Calculated properties

At the DFT-PBE level, hcp Y (P63/mmc) shows an atomic volume of 32.8 Å³/atom. When Y (P63/mmc) is measured, the volume is 33.79 Å³/atom (diffraction).
According to PET-OMat-S (machine-learned potential), Ag5CuSn2 (Pmm2) (under biaxial strain of -3% in the (010) plane) has an atomic volume of 18.4 Å³/atom.
According to DFT-PBE, O5WZr (I4mm) has a formation enthalpy of -2.55 eV per atom.
At the DFT-PBE level, SnGe (P63/mmc) (remark: doubtful: it includes the strain energy of another functional's geometry) shows a total energy per atom referenced to the zinc-blende (B3) structure of 171.2 meV/atom.
According to LAK, Al2AsSb (P-4m2) has an atomic volume of 27.0 Å³/atom.
At the DFT-PBEsol level, In3AlGa2As6 (P31m) shows a lowest optical phonon frequency at Γ (imaginary shown as negative) of 45.86 cm^-1.
According to DFT-PBE, a 2D form of Br4HgZn (biaxial strain ε∥ = +3.6%) (remark: without LO-TO splitting) has a highest-frequency Γ mode without LO–TO splitting of 139 cm^-1.
At the DFT (LDA) level, HfSi2Zr (Pmmm) shows an electronic density of states near the Fermi level (within about 0.2 eV) of 0.446 states/eV per atom and an average electron speed at the Fermi level of 4.389 10⁵ m/s.